Calculated properties

* tetragonal CaIr2In2 [I4/mmm, No. 139], under uniaxial strain of +3% in the [001] direction: vdW-DF-C09 electronic DOS in a window of about ±0.2 eV centered on the Fermi energy 0.482 states/eV per atom, strain energy 5.002 meV/atom, uniaxial stress (+ tensile, − compressive) 2.806 GPa
* cubic Mn2CoSi [F-43m, No. 216]: SOGGA E_f -0.5 eV/atom
* rhombohedral Sc2SbSe [R-3m, No. 166]: LDA Debye temperature from elastic constants 352.0 K
* cubic AlPd3 [Pm-3m, No. 221]: PET-OMat-S (machine-learned potential) mean atomic volume 15 Å3/atom
* monoclinic ZrGe2Si3N8 [Cc, No. 9]: HSE theoretical band gap 4.4 eV
* Ni3Ag2Ga [Cmmm]: PET-OMat-S (machine-learned potential) mean atomic volume 14 Å3/atom
* tetragonal Pr2Zr2O5S2 [I4/mmm, No. 139], (001) plane strained biaxially by +3%: HSE maximum site-projected spin moment 1.904 μ_B
* tetragonal TaPd2Au [I4/mmm, No. 139], in the unit cell of TaPd2Cu: HISS second-order elastic constant C13 285.4 GPa, second-order elastic constant C33 452.1 GPa, second-order elastic constant C44 164.0 GPa, Hill-averaged Poisson ratio 0.352, aggregate compressional wave velocity VP 5.327 km s⁻¹, transverse acoustic velocity vT in polycrystalline form 2.543 km s⁻¹
* rock-salt LaN [Fm-3m]: LAK mean atomic volume 19 Å3/atom; vs observed: volume = 18.62 Å³/atom (diffraction)
* trigonal NbCr3Al2C2 [P3m1, No. 156]: r²SCAN mean atomic volume 12 Å3/atom
* monoclinic C20H8S2 [P21/c, No. 14], P = 4 GPa: r2SCAN+D3(BJ) CBM effective mass 2.76 m_0
* hexagonal CaGaPb [P63/mmc, No. 194]: OFR2 mean atomic volume 26 Å3/atom
* Sn5GeC4 [Cm]: GGA-PBEsol E_f 0.8 eV/atom
* tetragonal Pt5Mn [P4/mmm, No. 123]: r²SCAN (remark: not the ground state) mean atomic volume 15 Å3/atom
* NbMo2Se4Te2 [P3m1]: rev-vdW-DF2 mean atomic volume 23 Å3/atom
* RbKCl2F12 [R-3]: r²SCAN theoretical Eg^dir 3.572 eV
* cubic Hf3TaC4 [Pm-3m, No. 221]: LDA theoretical band gap 0.0 eV
* tetragonal ScSb2O4Cl [P4/mmm, No. 123], in the unit cell of LuSb2O4Cl: HSE theoretical band gap 1.8 eV
* monoclinic Mo4Mn5CrFe2 [C2/m, No. 12]: LDA electronic DOS in a window of about ±0.4 eV centered on the Fermi energy 1.207 states/eV per atom
* PF3 [Ama2], -1.5% biaxial strain in the (100) plane: PBEsol+D3 theoretical Eg^dir 5.878 eV
* tetragonal MgCu5Sn [P4/mmm, No. 123]: r²SCAN mean atomic volume 15 Å3/atom
* tetragonal Pd4Ag2ZnCd [P4/mmm, No. 123]: r²SCAN E_f -0.3 eV/atom
* rhombohedral WTa2Si2C5 [R3m, No. 160]: PET-OMAD-S (machine-learned potential) lowest zone-centre optic mode frequency (negative when imaginary) 48.07 cm-1
* orthorhombic LaMnGe [Pmmn, No. 59], 90° magnetic spiral: GGA-PBEsol a-axis lattice constant 4.195 angstrom, b 4.223 angstrom, unit-cell parameter c 7.035 angstrom, D_calc 7.102 g/cm³, average distance from each atom to its closest neighbor 2.696 angstrom
* trigonal Sb4S3Se2Te [P3m1, No. 156]: evGW0@r2SCAN theoretical band gap 0.7 eV
* MgPb3Sn2Se6 [P3m1], -1% uniaxial strain along [11-20]: r²SCAN mean atomic volume 27 Å3/atom
* monoclinic Zr2Ir2Cu [C2/c, No. 15]: HSE (remark: doubtful: it relaxed to a cell whose proportions differ from the given one's by over 8%) E_f -0.7 eV/atom
* hexagonal Hf3PbC2 [P63/mmc, No. 194]: r²SCAN E_f -0.9 eV/atom
* orthorhombic Co3NiCu2 [Amm2, No. 38]: GGA-PBEsol magnetic moment 0.9 μB/atom
* Ca2Sr2SiGe [P-4m2]: AK13 theoretical Eg^dir 1.336 eV
* rhombohedral SrBiFeSnO6 [R3, No. 146]: PBEsol+DMFT (remark: not the ground state) largest paramagnetic-state d-shell local moment at long times 4.709 μ_B, instantaneous d-shell moment (maximum over sites) 4.736 μ_B
* monoclinic Ti3MoAl8 [Cm, No. 8]: PET-OMat-S (machine-learned potential) (remark: without LO-TO splitting) highest phonon wavenumber at q = 0 (without LO–TO splitting) 392 cm-1